hybrid DFT (HSE06) predicts that C6H6Cl6FeO9Ru2 (space group No. 2) (at a pressure of 0.5 GPa) has a largest atomic spin magnetic moment of 3.551 μ_B.
In the lab, MnGeO3 (C2/c) shows an ordered moment of 4.29 μB (for Mn, 4 K, neutron powder diffraction). B1WC gives clinopyroxene manganese metagermanate (FM ordering) a largest atomic spin magnetic moment of 4.562 μ_B.
vdW-DF-cx gives Cr2OSeBr2 (space group No. 59) (at a pressure of 1 GPa) a largest atomic spin magnetic moment of 3.225 μ_B.
DFT (LDA) gives VTi2Pt2S10 (space group P-3m1) (on the lattice of VSn2Pt2S10) a largest atomic spin magnetic moment of 1.228 μ_B.